Vanadium substituting for Ta (site 2 of 2) in W3Ta2S8Se2 [P1, triclinic] (1 in 4) was studied in r2SCAN+D3(BJ), where its energy of substitution equals 0.72 eV. The (110) surface of InGaSSe [Pmn21] (11.8 Å film) was studied in HSE06 (remark: doubtful: the cells may differ in a second way, such as a distortion that only some of them made, so their differences needn't come from the stated change), where its computed E_g equals 2.34 eV. Zn substituting for Ni (next to 4 Al and 8 Ni) in Al3Ni5 [Cmmm, orthorhombic] (1 in 20) was studied in r2SCAN+rVV10, where its energy of substitution equals 0.28 eV. Within LDA, Cu substituting for Ti in B2 TiRu [Pm-3m] (25% Cu) is found to have a DOS near E_F (about ±0.4 eV) of 0.679 states/eV per atom. Within r2SCAN+rVV10, an isolated sheet of SnFBr [P2_1/m, monoclinic] (2 layers) is found to have a cleavage energy of 0.35 J/m^2. Within TPSS, Ti3Hf4CN6 [R3m, rhombohedral] is found to have a DOS near E_F (about ±0.4 eV) of 0.342 states/eV per atom. A neutral In vacancy in RbInP [C2/m] (36-atom cell) was studied in r2SCAN+D3(BJ), where its computed maximum bandgap in the neighbourhood of the Fermi energy equals 0.520 eV and its computed energy gap between occupied and unoccupied states equals 0.000 eV. V substituting for Ta in Ta2Ni3Zn [P63/mmc] (1 in 12) was studied in MACE-MPA-0 (machine-learned potential), where its energy of substitution equals 0.13 eV. A neutral vacant Ta site in V3WTa2C6 [C2/m, monoclinic] (24-atom cell, from the pure elements) was studied in rev-vdW-DF2 (remark: doubtful: it includes the strain energy of another functional's geometry), where its formation energy E_f equals 4.31 eV. SnPtCa(10-10) [P-62m, hexagonal] (12.7 Å film) was studied in r2SCAN+SOC, where its electron work function equals 3.06 eV. Co2Y2Mg3 [P2/m, monoclinic] was studied in r2SCAN+rVV10, where its DOS near E_F (about ±0.4 eV) equals 0.760 states/eV per atom. A neutral O vacancy (4-fold site) in LiRuBi2O6 [P21/c] (40-atom cell) was studied in r2SCAN+D3(BJ)-ATM (remark: not the ground state), where its computed energy gap between occupied and unoccupied states equals 0.000 eV. Within r²SCAN, tetragonal perovskite potassium niobium oxide is found to have a mean atomic volume of 13.0 Å³/atom. When it is measured, the volume is 12.98 Å³/atom (diffraction). InSiTe3 [P-31m, trigonal] was studied in RS-DDH, where its computed maximum bandgap in the neighbourhood of the Fermi energy equals 0.922 eV and its computed energy gap between occupied and unoccupied states equals 0.922 eV. A neutral vacant Sn site (7-fold site) in Sn7Rh3 [Im-3m, cubic] (40-atom cell) was studied in GGA-PBEsol, where its DOS near E_F (about ±0.4 eV) equals 0.373 states/eV per atom. A neutral Pb antisite on the Na site in Pb2IrNaO6 [R3, rhombohedral] (40-atom cell, from the pure elements) was studied in LDA (remark: doubtful: it includes the strain energy of another functional's geometry), where its formation energy E_f equals 1.14 eV.